r²SCAN+rVV10 predicts that AgBa2Sb [Fm-3m, No. 225] has a rate of change of the band gap with pressure of -23.5 meV/GPa, a calculated change in band gap per unit volumetric strain of 0.78 eV, a calculated V(∂Eg^dir/∂V) of 0.90 eV and a bulk modulus −V(∂P/∂V) of 33.0 GPa. DFT (r2SCAN) gives ErLiS2 [R-3m, No. 166] (remark: 4f levels left out) a rate of change of the band gap with pressure of -81.7 meV/GPa, a calculated change in band gap per unit volumetric strain of 4.23 eV, a calculated V(∂Eg^dir/∂V) of 2.47 eV and a bulk modulus −V(∂P/∂V) of 51.8 GPa. r²SCAN+U predicts that TiFe2O5 [C2/c, No. 15] has a rate of change of the band gap with pressure of -0.8 meV/GPa, a calculated change in band gap per unit volumetric strain of 0.17 eV, a calculated V(∂Eg^dir/∂V) of 0.07 eV, a slope of ln(magnetic moment) vs. ln(volume) of 0.12 and a bulk modulus −V(∂P/∂V) of 204 GPa. DFT (r2SCAN) gives Bi2SiO5 [Pnma, No. 62] a rate of change of the band gap with pressure of -67.5 meV/GPa, a calculated change in band gap per unit volumetric strain of 2.59 eV, a calculated V(∂Eg^dir/∂V) of 4.61 eV and a bulk modulus −V(∂P/∂V) of 38.3 GPa. Experiment gives Bi2SiO5 (monoclinic ferroelectric, Cc) a bulk modulus of 69 GPa (300 K, high-pressure synchrotron powder XRD). DFT (r2SCAN) gives LaO2 [P-1, No. 2] a rate of change of the band gap with pressure of -31.6 meV/GPa, a calculated change in band gap per unit volumetric strain of 3.17 eV, a calculated V(∂Eg^dir/∂V) of 3.03 eV, a slope of ln(magnetic moment) vs. ln(volume) of 0.01 and a bulk modulus −V(∂P/∂V) of 100 GPa. r²SCAN+rVV10 gives W2TeS3 [P-6m2] a rate of change of the band gap with pressure of 8.7 meV/GPa, a calculated change in band gap per unit volumetric strain of -0.35 eV, a calculated V(∂Eg^dir/∂V) of -1.68 eV and a bulk modulus −V(∂P/∂V) of 40.3 GPa. r²SCAN+rVV10 gives trigonal Se a rate of change of the band gap with pressure of -197 meV/GPa, a calculated change in band gap per unit volumetric strain of 3.00 eV, a calculated V(∂Eg^dir/∂V) of 3.67 eV and a bulk modulus −V(∂P/∂V) of 15.3 GPa. Measurements on it find a pressure slope of the gap of -200 meV/GPa and a bulk modulus of 9.1 GPa (hexagonal, 298 K). DFT (r2SCAN) gives InGeIrO6 [P-31c, No. 163] a rate of change of the band gap with pressure of -2.6 meV/GPa, a calculated change in band gap per unit volumetric strain of 0.45 eV, a calculated V(∂Eg^dir/∂V) of 0.03 eV, a slope of ln(magnetic moment) vs. ln(volume) of 0.23 and a bulk modulus −V(∂P/∂V) of 178 GPa. r²SCAN+U predicts that WCrF6 [R-3, No. 148] has a rate of change of the band gap with pressure of 11.2 meV/GPa, a calculated change in band gap per unit volumetric strain of -0.33 eV, a calculated V(∂Eg^dir/∂V) of 0.00 eV, a slope of ln(magnetic moment) vs. ln(volume) of 0.00 and a bulk modulus −V(∂P/∂V) of 29.9 GPa. r²SCAN+rVV10 gives AlInS2 [C2/m, No. 12] a rate of change of the band gap with pressure of -225 meV/GPa, a calculated change in band gap per unit volumetric strain of 4.66 eV, a calculated V(∂Eg^dir/∂V) of 5.93 eV and a bulk modulus −V(∂P/∂V) of 20.7 GPa. DFT (r2SCAN) gives double perovskite GdSr2SbO6 a rate of change of the band gap with pressure of 50.8 meV/GPa, a calculated change in band gap per unit volumetric strain of -7.20 eV, a calculated V(∂Eg^dir/∂V) of -9.49 eV, a slope of ln(magnetic moment) vs. ln(volume) of 0.02 and a bulk modulus −V(∂P/∂V) of 142 GPa. r²SCAN+rVV10 predicts that InCuSrSe3 [P2_1/m, No. 11] has a rate of change of the band gap with pressure of 94.0 meV/GPa, a calculated change in band gap per unit volumetric strain of -4.75 eV, a calculated V(∂Eg^dir/∂V) of -4.72 eV and a bulk modulus −V(∂P/∂V) of 50.5 GPa. DFT (r2SCAN) gives AgCaBaF7 [P2_1/c, No. 14] a rate of change of the band gap with pressure of -7.5 meV/GPa, a calculated change in band gap per unit volumetric strain of 0.37 eV, a calculated V(∂Eg^dir/∂V) of 0.32 eV, a slope of ln(magnetic moment) vs. ln(volume) of 0.08 and a bulk modulus −V(∂P/∂V) of 50.1 GPa. r²SCAN+rVV10 gives TiZnBi2O6 [Cm, No. 8] a rate of change of the band gap with pressure of -66.8 meV/GPa, a calculated change in band gap per unit volumetric strain of 4.66 eV, a calculated V(∂Eg^dir/∂V) of 3.46 eV and a bulk modulus −V(∂P/∂V) of 69.7 GPa. r²SCAN+rVV10 predicts that C13H9N3O2 [P2_1, No. 4] has a rate of change of the band gap with pressure of -112 meV/GPa, a calculated change in band gap per unit volumetric strain of 1.37 eV, a calculated V(∂Eg^dir/∂V) of 1.37 eV and a bulk modulus −V(∂P/∂V) of 12.2 GPa. r²SCAN+rVV10 predicts that BaSbTe3 [P212121] has a rate of change of the band gap with pressure of -161 meV/GPa, a calculated change in band gap per unit volumetric strain of 4.34 eV, a calculated V(∂Eg^dir/∂V) of 6.11 eV and a bulk modulus −V(∂P/∂V) of 26.9 GPa. DFT (r2SCAN) predicts that La2NSeF [C2/m] has a rate of change of the band gap with pressure of 27.2 meV/GPa, a calculated change in band gap per unit volumetric strain of -1.63 eV and a bulk modulus −V(∂P/∂V) of 59.8 GPa. r²SCAN+rVV10 predicts that YLaSe3 [Pnma, No. 62] has a rate of change of the band gap with pressure of -31.1 meV/GPa, a calculated change in band gap per unit volumetric strain of 2.19 eV, a calculated V(∂Eg^dir/∂V) of 2.31 eV and a bulk modulus −V(∂P/∂V) of 70.3 GPa. r²SCAN+rVV10 gives InScZnSe3 [Cmcm, No. 63] a rate of change of the band gap with pressure of -59.0 meV/GPa, a calculated change in band gap per unit volumetric strain of 1.99 eV, a calculated V(∂Eg^dir/∂V) of 1.99 eV and a bulk modulus −V(∂P/∂V) of 33.8 GPa. r²SCAN+U predicts that NiCu2O4 [C2/m, No. 12] has a rate of change of the band gap with pressure of -47.0 meV/GPa, a calculated change in band gap per unit volumetric strain of 3.59 eV, a calculated V(∂Eg^dir/∂V) of 3.93 eV, a slope of ln(magnetic moment) vs. ln(volume) of 0.08 and a bulk modulus −V(∂P/∂V) of 76.4 GPa. r²SCAN+U predicts that FeLaO4 [I4_1/amd, No. 141] has a rate of change of the band gap with pressure of -1.2 meV/GPa, a calculated change in band gap per unit volumetric strain of 0.12 eV, a calculated V(∂Eg^dir/∂V) of -0.25 eV, a slope of ln(magnetic moment) vs. ln(volume) of 0.22 and a bulk modulus −V(∂P/∂V) of 97.9 GPa. DFT (r2SCAN) gives In2AgF7 [R-3m, No. 166] a rate of change of the band gap with pressure of -34.4 meV/GPa, a calculated change in band gap per unit volumetric strain of 3.18 eV, a calculated V(∂Eg^dir/∂V) of 3.17 eV and a bulk modulus −V(∂P/∂V) of 92.4 GPa. r²SCAN+rVV10 predicts that C14H30N4O10 [P-1, No. 2] has a rate of change of the band gap with pressure of -21.2 meV/GPa, a calculated change in band gap per unit volumetric strain of 0.37 eV, a calculated V(∂Eg^dir/∂V) of 0.30 eV and a bulk modulus −V(∂P/∂V) of 17.4 GPa. DFT (r2SCAN) predicts that Nb6Li5O18 [P1, No. 1] has a rate of change of the band gap with pressure of -4.7 meV/GPa, a calculated change in band gap per unit volumetric strain of 0.49 eV and a bulk modulus −V(∂P/∂V) of 104 GPa.